cubic uranous oxide
functional: optB88-vdW
C33: 378 GPa
C44: 71.5 GPa
C66: 71.5 GPa
lab value: C44 = 62 GPa (fluorite, single crystal, 298 K)

CaSi2B2O8 (space group Pnma)
functional: HSE06
total (electronic + ionic) dielectric constant: 7
lab value: static permittivity = 6.74 (by parallel-plate capacitance, on a single crystal)

rutile zinc(II) fluoride
functional: PBE
remark: of the electrons alone, at long wavelengths
refractive index n: 1.60
refractive index anisotropy (Δn): 0.0354
lab value: refractive index = 1.497 (rutile, single crystal)

Zn₂EuP₂ (space group P3̄m1)
functional: LDA
heat of formation: -0.8 eV per atom

Zn₂CaN₂ (space group P3̄m1)
functional: MS2
V/N: 12 Å^3/atom

LiZnN (space group F-43m)
functional: vdW-DF-cx
lattice constant a: 4.878 Å
lab value: a = 4.877 Å (fluorite type)

Be (beryllium) (space group P6₃/mmc)
functional: OFR2
remark: without LO-TO splitting
highest optical phonon frequency at Γ: 707 cm⁻¹

Pd2Si (space group P-62m)
functional: r2SCAN0
θ_D: 328 K
lab value: Debye temperature = 337 K (calorimetric, low-temperature specific heat)